Simulation summary

We ran r²SCAN on Ac2 S7 Si2 in P-1, No. 2 and found that its density is 4.57 g/cm³ and its cohesive energy is 5.01 eV/atom.
When Ca1 Cd3 Cl1 H1 O1 S3 (010) in Pmc21, No. 26 is calculated with r²SCAN+rVV10, the semilocal ionisation energy is 7.40 eV and the semilocal electron affinity is 5.65 eV.
We ran HSE on Bi2 Na3 O6 in P2/c, No. 13 and found that its theoretical least direct gap is 1.41 eV.
When Cu1 La1 O3 (11-20) in R-3c, No. 167 is calculated with r²SCAN+U, the surface energy is 1.2 J/m2.
When Ca1 P2 Zn2 in P-3m1, No. 164 is calculated with r²SCAN, the volume is 19 Å³/atom. When it is measured, the volume is 19.31 Å³/atom (diffraction).
We ran r²SCAN+U on Sr4Co3IO12 in R-3 and found that its net moment is 0.0 μB/atom.
When Cs7Ga9S16 in P2 is calculated with r²SCAN+rVV10, the bulk modulus is 18 GPa.
When H2 N8 Ni3 O24 in P21/c, No. 14 is calculated with r²SCAN+U+rVV10 (remark: the magnetic order is undecided), the largest atomic moment is 1.72 μB, the magnetisation is 0.17 T and the lead of parallel spins over the best other order is 0.0 meV per magnetic atom.